{"compound": "AuPSe4", "space_group": "P-1", "system": "As substituting for P, 1 in 6", "method": "PBE0", "theoretical maximum gap around the Fermi energy [eV]": 2.337, "theoretical E_gap (HOMO-LUMO) [eV]": 2.337}
{"compound": "Cu2ZnI4", "space_group": "I-42m", "system": "neutral Cu interstitial, 35-atom cell", "method": "HSE06", "theoretical maximum gap around the Fermi energy [eV]": 1.893, "theoretical E_gap (HOMO-LUMO) [eV]": 0.000, "experimental value": "Cu2ZnI4 (I-42m): band gap = 3.1 eV (film, optical absorption)"}
{"compound": "orthorhombic InSb3S6", "space_group": "Cmc21", "system": "neutral Sb antisite on the In site (Sb_{In}), 40-atom host supercell", "method": "rVV10", "theoretical maximum gap around the Fermi energy [eV]": 0.948, "theoretical E_gap (HOMO-LUMO) [eV]": 0.948}
{"compound": "double perovskite MgLa2TiO6", "system": "Y replacing La (Y_{La}), 1 out of 8", "method": "HSE06", "theoretical maximum gap around the Fermi energy [eV]": 5.027, "theoretical E_gap (HOMO-LUMO) [eV]": 5.027}
{"compound": "rhombohedral RbScTe2", "space_group": "R-3m", "method": "PBEsol", "theoretical maximum gap around the Fermi energy [eV]": 0.704, "theoretical E_gap (HOMO-LUMO) [eV]": 0.704}
{"compound": "monoclinic Sr2CaSnTe4", "space_group": "P2/m", "system": "neutral vacant Sr site (Va_{Sr}) (site 2 of 2), 32-atom host supercell", "method": "r²SCAN", "theoretical maximum gap around the Fermi energy [eV]": 1.961, "theoretical E_gap (HOMO-LUMO) [eV]": 0.000}
{"compound": "triclinic Pb7S3Se3Te", "space_group": "P1", "system": "Bi replacing Pb (Bi_{Pb}) (site 2 of 7), 1 out of 14", "method": "HSE06", "theoretical maximum gap around the Fermi energy [eV]": 0.814, "theoretical E_gap (HOMO-LUMO) [eV]": 0.000}
{"compound": "tetragonal Li2TaNbO6", "space_group": "P4mm", "system": "Mo replacing Nb (Mo_{Nb}), 1 out of 4", "method": "MS-B86bl", "theoretical maximum gap around the Fermi energy [eV]": 1.377, "theoretical E_gap (HOMO-LUMO) [eV]": 0.424}
{"compound": "tetragonal HfZrO4", "space_group": "I41md", "system": "neutral vacant O site (Va_{O}) (site 5 of 5), 48-atom host supercell", "method": "DSH", "theoretical maximum gap around the Fermi energy [eV]": 3.737, "theoretical E_gap (HOMO-LUMO) [eV]": 2.762}
{"compound": "Ga2Al4P3As3", "space_group": "Cm", "method": "mTASK", "theoretical maximum gap around the Fermi energy [eV]": 2.478, "theoretical E_gap (HOMO-LUMO) [eV]": 2.478}
{"compound": "tetragonal LaAgMo2O8", "space_group": "I-4", "system": "Zn replacing Ag (Zn_{Ag}), 1 out of 4", "method": "PBEsol", "theoretical maximum gap around the Fermi energy [eV]": 2.196, "theoretical E_gap (HOMO-LUMO) [eV]": 0.000}
{"compound": "monoclinic NbOCl2Br", "space_group": "C2", "method": "DD-PBE0", "theoretical maximum gap around the Fermi energy [eV]": 3.871, "theoretical E_gap (HOMO-LUMO) [eV]": 3.871}